DFT results

wolframite-type scandium niobate, scandium-site erbium (ErSc), site fraction 1/4
functional: DFT-r2SCAN
total magnetic moment per cell: 3 μB
max. atomic spin moment ms: 2.944 μB

zinc blende ZnS [F-43m, no. 216], zinc-site magnesium (MgZn), site fraction 1/16
functional: MS0
computed widest band gap in the vicinity of the Fermi level: 2.834 eV
computed E_LUMO − E_HOMO: 2.834 eV
measured: undoped ZnS (zincblende, F-43m): band gap = 3.85 eV (19 K, measured value quoted from literature)

AuNi6Zn5 [P2/m, no. 10], (001) slab, slab thickness = 6.2 Å
functional: DFT-HSE06
computed bandgap energy: 0.00 eV

potassium manganese chloride [P4/mbm, no. 127]
functional: DFT-PBEsol
remark: not the ground state; doubtful
CBM effective mass: 1.25 m_e

BaBiHMg [P3m1, no. 156], neutral bismuth interstitial (Bi_{i}), 32-atom supercell, elemental reference states
functional: DFT (LDA)
remark: doubtful: it includes the strain energy of another functional's geometry
defect formation energy: 2.77 eV

FeCo2Ni2 [R3m], (11-20) surface, 3.7 Å film
functional: MEAM (force field)
surface energy per unit area: 2.09 J/m^2

Ga4La3Pt4 [C2/m, no. 12], platinum-site palladium (PdPt) (6-fold site), site fraction 1/12
functional: r2SCAN+SOC
DOS near EF (about ±0.4 eV): 0.467 states/eV per atom

Co2AgAl4 [R-3m], (11-20) surface, 5.6 Å film
functional: PBEsol+DMFT
computed bandgap energy: 0.00 eV